orthorhombic Ag3AsS4 (space group Pmn2_1); HSE; volume per atom: 23.0 Å3/atom [observed: volume = 22.33 Å³/atom (diffraction)]
tetragonal CaTiO3 (space group I4/mcm), +0.75% strain applied along the [110] axis; SOGGA11 (remark: doubtful); CBM effective mass: 0.83 m_0
monoclinic Ba2SrPbTe4 (space group P2/m); PET-OMat-S (machine-learned potential); bulk modulus B_0: 31 GPa
TaReTe4 (space group Pmmn); rev-vdW-DF2; median energy of optical transitions: 2.974 eV
CO2 (space group P42/mnm); rVV10; C33: 15.20 GPa; C44: 8.33 GPa; Voigt-Reuss-Hill Poisson ratio ν_VRH: 0.301 [observed: CO2 (Pa-3): Poisson's ratio = 0.26 (80 K)]
rhombohedral BaGa2PbO6 (space group R-3); N12; volume per atom: 15.4 Å3/atom
rhombohedral HgCd3Se2Te2 (space group R3m), biaxially strained by -2% in the (10-10) plane; HSE; a: 4.544 Å; c lattice constant: 43.17 Å; mass density: 6.265 g/cm³; average nearest-neighbor distance: 2.693 Å; minimum first-shell distance around Te: 2.778 Å; maximum first-shell Te–neighbour separation r_max: 2.819 Å
tetragonal TiNbSn2As2 (space group P4mm), biaxially strained by +1.5% in the (001) plane; HSE; volume per atom: 20.0 Å3/atom